Calculated properties

Ge2 V1 W3 (space group No. 123) | PBEsol (remark: without LO-TO splitting) | highest-frequency Γ mode without LO–TO splitting: 326 cm-1
RbKZn2As2 (space group P-3m1) | PET-OMat-S (machine-learned potential) (remark: without LO-TO splitting) | highest-frequency Γ mode without LO–TO splitting: 223 cm-1
platinum diantimonide (space group No. 225) | PBEsol (remark: without LO-TO splitting) | highest-frequency Γ mode without LO–TO splitting: 138 cm-1; vs observed: PtSb2 (Pa-3): highest zone-centre phonon 202 cm⁻¹ (single crystal, 295 K, far-infrared reflectivity)
La2CoSn (space group R3m), +1.6% biaxial strain in the (11-20) plane, other dimensions held | r2SCAN (remark: without LO-TO splitting) | highest-frequency Γ mode without LO–TO splitting: 177 cm-1
Al1 Cl6 Sc1 (space group No. 5) | rVV10 (remark: without LO-TO splitting) | highest-frequency Γ mode without LO–TO splitting: 377 cm-1
Al1 Ba1 Ga1 Se4 (space group No. 125), (001)-plane biaxial strain: -0.75% | HSE06 (remark: without LO-TO splitting) | highest-frequency Γ mode without LO–TO splitting: 402 cm-1
Ag1 Br6 Na1 Sn2 (space group No. 146) | HSE06 (remark: without LO-TO splitting) | highest-frequency Γ mode without LO–TO splitting: 182 cm-1
C1 Ca1 Ni1 (space group No. 131), fixed CaNiN cell | SOGGA (remark: without LO-TO splitting) | highest-frequency Γ mode without LO–TO splitting: 944 cm-1
Cd1 Cu2 Se2 Si1 Te2 (space group No. 42) | PBEsol (remark: without LO-TO splitting) | highest-frequency Γ mode without LO–TO splitting: 372 cm-1
Al1 Zr4 (space group No. 87) | SevenNet-0 (machine-learned potential) (remark: without LO-TO splitting) | highest-frequency Γ mode without LO–TO splitting: 234 cm-1
Ac1 Na2 S4 Y1 (space group No. 10), at p = 1.5 GPa | HSE06 (remark: without LO-TO splitting) | highest-frequency Γ mode without LO–TO splitting: 283 cm-1
As1 F1 Te1 (space group No. 186) | PBEsol (remark: without LO-TO splitting) | highest-frequency Γ mode without LO–TO splitting: 295 cm-1
Cl1 N3 Pb1 (space group No. 11) | r2SCAN (remark: without LO-TO splitting) | highest-frequency Γ mode without LO–TO splitting: 2099 cm-1
Na2CaGeCl6 (space group R3) | PBEsol (remark: without LO-TO splitting) | highest-frequency Γ mode without LO–TO splitting: 240 cm-1
Cs1 F6 Rb1 Te1 (space group No. 143) | HSE06 (remark: without LO-TO splitting) | highest-frequency Γ mode without LO–TO splitting: 542 cm-1
Ba1 H1 Mg1 P1 (space group No. 186), (0001)-plane biaxial strain: -1% | PBEsol+D3(BJ)+SOC (remark: without LO-TO splitting) | highest-frequency Γ mode without LO–TO splitting: 1170 cm-1